Simulation summary

We ran DFT (PBEsol) on cubic Ge3V (Pm-3n, cubic) (uniaxial strain ∥ [111]: +1.5%) (remark: doubtful) and found that its spin polarisation in the vicinity of the Fermi level is -39.88 %.
When orthorhombic K2LiS4V (Fddd, orthorhombic) (biaxially strained by -1% in the (001) plane) is calculated with PBEsol+U, the calculated band gap Eg is 1.74 eV.
When orthorhombic O4TaTi (Cmmm, orthorhombic) is calculated with DFT-LDA, the DOS near EF (about ±0.2 eV) is 0.618 states/eV per atom and the largest on-site spin moment is 0.000 μ_B.
When monoclinic ordered AlP0.8Sb0.1As0.1 (Pm, monoclinic) is calculated with PET-MAD-S 1.6+D3(BJ) (machine-learned potential) (remark: without LO-TO splitting), the maximum zone-center phonon frequency (no LO-TO splitting) is 473 cm⁻¹.
We ran CHGNet 0.3.0 (machine-learned potential) on alpha-Zr (P63/mmc) (+1.12% shear strain between [0001] and [1-100]) and found that its energy difference ΔE with respect to the unstrained lattice is 0.075 meV atom⁻¹ and its shearing stress is 0.089 GPa.
When tetragonal ordered AlAs0.5Sb0.5 (P-4m2, tetragonal) (biaxially strained by +2% in the (001) plane) is calculated with DFT (PBE), the mean atomic volume is 27.3 Å³ per atom.
We ran r2SCAN meta-GGA on hexagonal ordered Sn0.5Ge0.5 (P63/mmc, hexagonal) and found that its calculated band gap Eg is 0.00 eV.
When trigonal ordered Sn0.25Si0.25Ge0.5 (P3m1, trigonal) (biaxially strained by +1.5% in the (0001) plane) is calculated with GFN1-xTB (tight binding), the energy difference ΔE with respect to the unstrained lattice is 3.673 meV atom⁻¹ and the mean in-plane stress (negative in compression) is 1.615 GPa.
When monoclinic Cd3GeIn2O8 (Cm, monoclinic) (biaxially strained by -0.5% in the (001) plane) is calculated with SevenNet-0+D3(BJ) (machine-learned potential), the energy difference ΔE with respect to the unstrained lattice is 0.276 meV atom⁻¹ and the mean in-plane stress (negative in compression) is -0.652 GPa.
When spinel chromium(II,III) oxide (Fd-3m, cubic) (under 8 GPa) is calculated with DFT (PBE), the DOS near EF (about ±0.4 eV) is 0.351 states/eV per atom, the spin polarisation in the vicinity of the Fermi level is -94.45 % and the largest on-site spin moment is 2.882 μ_B.
We ran DFT (PBEsol) on trigonal AsPReV (P3m1, trigonal) (under 1.5 GPa) and found that its DOS near EF (about ±0.2 eV) is 0.617 states/eV per atom and its Fermi-surface average of vF is 3.843 10⁵ m/s.
When hexagonal As3B2Sb (P-6m2, hexagonal) is calculated with PBE+D3(BJ), the DOS near EF (about ±0.4 eV) is 0.182 states/eV per atom.
When WMoS4 (P-6m2) (-2% biaxial strain in the (0001) plane) is calculated with PET-OMat-S+D3(BJ) (machine-learned potential), the mean atomic volume is 17.0 Å³ per atom.
When half-Heusler MgCuBi (F-43m) is calculated with PBEsol+SOC, the mean atomic volume is 21.3 Å³ per atom.
When tetragonal ordered ZnS0.5Se0.5 (P-4m2, tetragonal) (biaxially strained by +1.5% in the (001) plane) is calculated with Stillinger-Weber (force field), the mean atomic volume is 21.8 Å³ per atom.
When tetragonal O6PbSr2Ti (P4mm, tetragonal) is calculated with DFT-LDA (remark: doubtful: it relaxed to a cell whose proportions differ from the given one's by over 8%), the electron effective mass m* is 0.32 mₑ.
We ran PBE+D3(BJ) on rhombohedral BiS3Sb (R3m, rhombohedral) (uniaxial strain ∥ [1-100]: +1.5%) and found that its a is 3.985 Å, its c-axis length is 27.09 Å, its density is 5.765 g/cc, its average nearest-neighbor distance is 2.734 Å, its shortest S nearest-neighbour distance is 2.669 Å and its longest S bond length in the first coordination shell is 2.960 Å.
When η2-AlCu (C2/m) (started as C2/m) is calculated with DFT-LDA, the mean atomic volume is 13.2 Å³ per atom. Measurements on it find a volume of 14.03 Å³/atom (diffraction).
We ran DFT (PBE) on anatase-type zirconium dioxide and found that its density is 4.680 g/cc, its average nearest-neighbor distance is 2.083 Å, its a is 4.032 Å, its c-axis length is 10.76 Å and its min. NN distance for Zr is 2.083 Å. As measured, ZrO2 (phase not stated) has a density of 5.8 g/cm³ (engineering ceramic).
When HfSnSe4 (P-3m1) (on the lattice of SnGeSe4) is calculated with DFT (PBE) (remark: doubtful: the gap is so narrow that the bands may be crossed or inverted), the calculated band gap Eg is 0.09 eV.
We ran PET-OMAD-S (machine-learned potential) on tetragonal Ba2N4ScV (P4mm, tetragonal) and found that its E_f is -1.20 eV/atom.
When Mg2Cd2CaZnS6 (Cm) is calculated with DFT (PBEsol) (remark: doubtful), the harmonic average of the effective mass of holes over crystal directions is 0.690 mₑ.
When orthorhombic ordered Sn0.25Ge0.25Si0.5O2 (Pmmm, orthorhombic) is calculated with DFT (PBEsol), the electron effective mass m* is 0.29 mₑ.
We ran SevenNet-l3i5 (machine-learned potential) on orthorhombic O2PbSTi (Pmm2, orthorhombic) and found that its E_f is -1.78 eV/atom.